Calculated properties

ordered GaAs0.25Sb0.75 (space group Pmm2) was studied in r2SCAN, where its lattice constant a equals 4.261 Å, its lattice constant b equals 8.524 Å, its lattice constant c equals 5.996 Å, its density equals 5.482 g/cm³ and its mean distance to the nearest neighbour equals 2.561 Å.
Within r2SCAN, TaRh3 (space group P63/mmc) is found to have a lattice constant a of 5.498 Å, a lattice constant c of 4.407 Å, a density of 14.09 g/cm³ and a mean distance to the nearest neighbour of 2.709 Å.
In experiments on unstrained AlAgS2 (chalcopyrite, I-42d), the density is 3.94 g/cm³. In experiments on unstrained AlAgS2 (P3m1), a = 3.5, c = 6.84 Å (diffraction). AlAgS2 (space group P3m1) ((11-20)-plane biaxial strain: -1.6%) was studied in HSE06, where its lattice constant a equals 3.487 Å, its lattice constant c equals 6.744 Å, its density equals 4.587 g/cm³, its mean distance to the nearest neighbour equals 2.378 Å, its shortest distance from Al to its first shell of neighbours equals 2.349 Å and its longest distance from Al to its first shell of neighbours equals 2.472 Å.
SbTlF6 (space group R-3) was studied in PBEsol (remark: doubtful), where its lattice constant a equals 6.357 Å.
In the lab, SnCu2Te3 (Imm2) shows a = 4.274, b = 12.833 Å (powder XRD, on the paper's own axes). In the lab, SnCu2Te3 (cubic, F-43m) at ambient pressure shows a density of 6.29 g/cm³ (X-ray density, X-ray diffraction). SnCu2Te3 (space group Imm2) (P = 4.5 GPa) was studied in r2SCAN, where its lattice constant a equals 4.258 Å, its lattice constant b equals 12.68 Å, its lattice constant c equals 5.930 Å, its density equals 6.522 g/cm³, its mean distance to the nearest neighbour equals 2.544 Å and its shortest distance from Te to its first shell of neighbours equals 2.504 Å.
Within PBEsol, AuScO2 (space group P6_3/mmc) ((0001)-plane biaxial strain: -1%) is found to have a lattice constant a of 3.181 Å, a lattice constant c of 12.20 Å, a density of 8.509 g/cm³, a mean distance to the nearest neighbour of 2.054 Å, a shortest distance from Au to its first shell of neighbours of 2.039 Å and a longest distance from Au to its first shell of neighbours of 2.039 Å.
Within r2SCAN, CrTaC (space group P3m1) is found to have a lattice constant a of 3.000 Å, a lattice constant c of 4.535 Å, a density of 11.51 g/cm³, a mean distance to the nearest neighbour of 2.044 Å, a shortest distance from Cr to its first shell of neighbours of 1.984 Å and a longest distance from Cr to its first shell of neighbours of 1.984 Å.
Within r2SCAN, Li2Ga2Se3Te (space group C2) (+2% biaxial strain in the (010) plane) is found to have a lattice constant a of 12.74 Å, a lattice constant b of 5.813 Å, a lattice constant c of 6.184 Å, a density of 4.240 g/cm³, a mean distance to the nearest neighbour of 2.488 Å and a shortest distance from Li to its first shell of neighbours of 2.561 Å.